First-principles data

SevenNet-0+D3(BJ) (machine-learned potential) run on trigonal Te (P3121) (remark: doubtful) finished: volume = 31.0 Å³/atom [experiment: volume = 33.99 Å³/atom (diffraction)]
PBEsol run on Hg3SeTe2 (P-3m1, #164) finished: volume = 25.7 Å³/atom